DFT results

Formula; Symmetry; Case; measured; Functional; Remark; Result
Ge6SSeTe4; P3m1, no. 156; -; -; r2SCAN+rVV10; -; hole mass (harmonic mean over directions) 0.447 m_e
Kr; P63/mmc, no. 194; -; -; rVV10; -; lowest optical phonon at the zone centre (negative if imaginary) 27.80 cm⁻¹
GaNbO4; I-4m2, no. 119; -; -; PBEsol; -; bulk modulus 181 GPa
YAgO2; C2/m, no. 12; -; -; r²SCAN; without LO-TO splitting; highest zone-center phonon frequency 609 cm⁻¹
AlGe2Sb; I-42d, no. 122; ε_biax = +1.6% in the (001) plane; -; HISS; -; calculated band gap 0.91 eV
V8Rh; I4/mmm, no. 139; uniaxial strain ε = +2.4% along [001]; -; PET-OMat-S (machine-learned potential); -; volume 13.5 Å³ per atom
CdZnO2; Pmn21; -; -; PET-MAD-S 1.6 (machine-learned potential); -; volume 13.7 Å³ per atom
Cd2HgZnS4; Amm2, no. 38; -; -; r²SCAN; -; hole mass (harmonic mean over directions) 0.327 m_e
Pb6CdSTe6; R3m, no. 160; -; -; r²SCAN; -; volume 32.6 Å³ per atom
Cr2Ni; Fmmm; on the lattice of Nb2Ni; -; HSEsol; without LO-TO splitting; highest zone-center phonon frequency 195 cm⁻¹
AcSBr; P4/nmm, no. 129; uniaxial strain ε = +1.2% along [001]; -; r²SCAN; -; static dielectric constant 12.3
Sn3S2Se4; P3m1, no. 156; -; -; r2SCAN+rVV10; without LO-TO splitting; highest zone-center phonon frequency 324 cm⁻¹
ordered Sn0.25Si0.25Ge0.5; P3m1, no. 156; -; -; mTASK; -; calculated smallest direct gap 0.250 eV
TaZrC2; P-6, no. 174; -; -; SCAN; -; density of states within about 0.4 eV of the Fermi level 0.484 states/eV per atom
MnPt5; Cmmm, no. 65; ε_biax = -1% in the (010) plane; -; PBEsol+DMFT; -; "largest lasting moment of a d shell in the paramagnet 3.990 μB; largest instantaneous moment of a d shell 4.092 μB"
Na2TlInBr4; P2/m, no. 10; uniaxial strain ε = -3% along [100]; -; MACE-MPA-0 (machine-learned potential); -; "energy relative to the unstrained cell 1.282 meV/atom; uniaxial stress, positive in tension -0.401 GPa"
WTaNbMo3; Cmm2, no. 35; -; -; PBEsol; -; "lowest optical phonon at the zone centre (negative if imaginary) 62.88 cm⁻¹; electron-phonon coupling constant λ 0.271; electrons' mean free path at 300 K 16.10 nm"
Ti2Rh; I4/mmm; +1% biaxial strain in the (100) plane; -; optB88-vdW; without LO-TO splitting; highest zone-center phonon frequency 327 cm⁻¹
Co2Pt2IrAl; P4mm, no. 99; -; -; HSE06; without LO-TO splitting; highest zone-center phonon frequency 356 cm⁻¹
TiTa2W3; Cmm2, no. 35; -; -; HSE06; -; volume 16.6 Å³ per atom
W7Ir; C2/m; -; -; SCAN+rVV10; doubtful: it includes the strain energy of another functional's geometry; formation energy 0.06 eV per atom
alpha-Ti; P63/mmc; +0.5% biaxial strain in the (10-10) plane; unstrained Ti (P63/mmc): volume = 17.64 Å³/atom (diffraction); r²SCAN; -; volume 17.4 Å³ per atom
AlB2-type CrB2; P6/mmm; +0.75% biaxial strain in the (11-20) plane; -; MACE-MPA-0 (machine-learned potential); -; lowest optical phonon at the zone centre (negative if imaginary) 358.3 cm⁻¹
La2Ti2GeO9; C2/m, no. 12; -; -; HSE06; -; "density 5.478 g/cm³; mean distance to the nearest neighbour 1.893 Å; lattice constant a 17.07 Å; lattice constant b 5.807 Å; lattice constant c 7.735 Å; β of the conventional cell 111.0 °"
TiMnTe4; P-3m1, no. 164; pressure: 1 GPa; -; PBEsol+DMFT; -; calculated band gap 0.00 eV
MgPt2Al; I4/mmm, no. 139; -; -; HSE06; -; bulk modulus 172 GPa
LiB; P63/mmc, no. 194; -; -; PBEsol+SOC; -; "density of states within about 0.2 eV of the Fermi level 0.159 states/eV per atom; mean Fermi velocity 5.672 10⁵ m/s"
InAlTe3; C2/m, no. 12; -; -; BEEF-vdW; -; volume 36.6 Å³ per atom
TaWGe2Si2; C2/m, no. 12; -; -; HISS; -; calculated band gap 0.00 eV
Pb5ZnSe6; C2/m, no. 12; -; -; optPBE-vdW; -; volume 28.7 Å³ per atom
Rb2TaNbO6; Amm2, no. 38; -; -; HSE06; doubtful: it includes the strain energy of another functional's geometry; formation energy -2.61 eV per atom
Nb3MoC2N2; Pmm2, no. 25; -; -; PET-OMat-S (machine-learned potential); without LO-TO splitting; highest zone-center phonon frequency 680 cm⁻¹